Lattice constant c: calculated and measured

### Sr3Cr2O8 (R-3m)
| source | value | notes |
|---|---|---|
| revPBE | 20.41 Å | calculated |
| r²SCAN | 20.18 Å | calculated |
| RPBE | 20.46 Å | calculated |
| GGA-PBEsol | 20.07 Å | calculated |
| r2SCAN+D3 | 20.14 Å | calculated |
| GGA-PBE | 20.27 Å | calculated |
| DFT-LDA | 19.9 Å | calculated |
| BLYP | 20.38 Å | calculated |
| lab | 20.172 Å | trigonal R-3m, 300 K, powder XRD |

### SrGa4 (I4/mmm)
| source | value | notes |
|---|---|---|
| GGA-PBE | 10.85 Å | calculated |
| GGA-PBEsol | 10.64 Å | calculated |
| r²SCAN | 10.68 Å | calculated |
| lab | 10.73 Å | 120 K, diffraction |
| lab | 10.75 Å | diffraction |
| lab | 10.71 Å | BaAl4 type |

### Li8CeO6 (R-3)
| source | value | notes |
|---|---|---|
| GGA-PBEsol | 16.02 Å | calculated |
| lab | 16.027 Å | X-ray diffraction |

### La2RhIn8 (P4/mmm)
| source | value | notes |
|---|---|---|
| r²SCAN | 12.44 Å | calculated |
| GGA-PBEsol | 12.29 Å | calculated |
| lab | 12.3 Å | powder X-ray diffraction of In-flux-grown crystals |
| lab | 12.344 Å | 293 K, diffraction |